Calculated properties

1. La3BiS2(11-20) slab in P-3m1, No. 164, 4.3 Å thick: LDA (VWN) theoretical VBM–CBM gap 0.00 eV
2. W5Ag, (010) film, about 14 Å thick ({100} on the underlying cubic axes), with Re for the outermost W: HSE12s theoretical VBM–CBM gap 0.00 eV
3. BeHgS2(010) slab in Pmn2_1, No. 31, 15.3 Å thick: HSE06 theoretical VBM–CBM gap 2.14 eV
4. InNO2 in P3_121, No. 152: PBEsol theoretical VBM–CBM gap 0.44 eV
5. CaBi2O4 in C2/m: HSE06 theoretical VBM–CBM gap 2.99 eV
6. CdMgHg2S3Se in Pm, No. 6: HSE06 theoretical VBM–CBM gap 1.23 eV
7. ZrVSe4(001) slab in P2_1, No. 4, 13.1 Å thick: PBEsol+DMFT theoretical VBM–CBM gap 0.00 eV
8. SrPt2GaAl in I-4m2, (100) surface, 8.4 Å film: TM theoretical VBM–CBM gap 0.00 eV
9. TiTaB3(001) slab in Cmcm, No. 63, 9.2 Å thick: HSE06 theoretical VBM–CBM gap 0.00 eV
10. LaCoC in P21/c, (010) surface, 6.2 Å film: HSE06 theoretical VBM–CBM gap 0.37 eV
11. BaMgBiH(100) slab in P4/nmm, No. 129, 9.4 Å thick: PBEsol theoretical VBM–CBM gap 1.01 eV
12. SrLaGe4(100) slab in I-4m2, No. 119, 6.7 Å thick: HSE06 theoretical VBM–CBM gap 0.00 eV
13. CaPtGe in Imm2, (100) surface, 10.8 Å film: r2SCAN+rVV10 theoretical VBM–CBM gap 0.00 eV
14. In4GaAsSb4(100) slab in I-4m2, No. 119, 4.5 Å thick: HSE06 theoretical VBM–CBM gap 1.40 eV
15. Sm-type Li(0001) slab, 14.9 Å thick: r2SCAN+D4 theoretical VBM–CBM gap 0.00 eV [expt.: bulk Li (R-3m): band gap 0 eV (a metal, no gap)]
16. Cu2CdHfS4 in Fmm2, No. 42: M08-SO theoretical VBM–CBM gap 4.71 eV